AlVO3 [R-3] by r²SCAN+U -> theoretical band gap 1.38 eV
KCu2S3 [Cmcm] by hybrid DFT (HSE06) -> theoretical band gap 0.00 eV
MgMnTe2 [P-4m2] by hybrid DFT (HSE06) -> theoretical band gap 3.23 eV
Ag2GeO3 [P212121] by DD-r²SCANH with spin-orbit coupling -> theoretical band gap 1.68 eV; vs measured: Ag2GeO3 (phase not stated): band gap = 1.8 eV
ordered MoSe0.5S1.5 [P3m1] by hybrid DFT (HSE06) -> theoretical band gap 1.17 eV; vs measured: MoSe0.5S1.5 (alloy, P63/mmc): optical gap = 1.79 eV (1 layer, photoluminescence)
Bi2FeO6 [C2/c] by hybrid DFT (HSE06) -> theoretical band gap 1.89 eV
Ag2CdSiTe3Se [P1] by hybrid DFT (HSE06) -> theoretical band gap 1.54 eV
magnesium metastannate [R3c] by DFT (r2SCAN) -> theoretical band gap 3.17 eV; vs measured: MgSnO3 (phase not stated): optical gap = 3.38 eV (film, direct allowed, spray-deposited from 1:1 Mg:Sn solution, annealed at 500 C, Tauc plot)
Ca2NdRuO6 [Pc] by hybrid DFT (HSE06) (remark: 4f levels left out) -> theoretical band gap 2.71 eV
elpasolite Cs2KScCl6 [Fm-3m] by hybrid DFT (HSE06) -> theoretical band gap 5.68 eV
Mg2Al2Te2S3 [P-3m1] by hybrid DFT (HSE06) -> theoretical band gap 2.97 eV
BaAu3Ge [P4/nmm] by DFT (r2SCAN) -> theoretical band gap 0.00 eV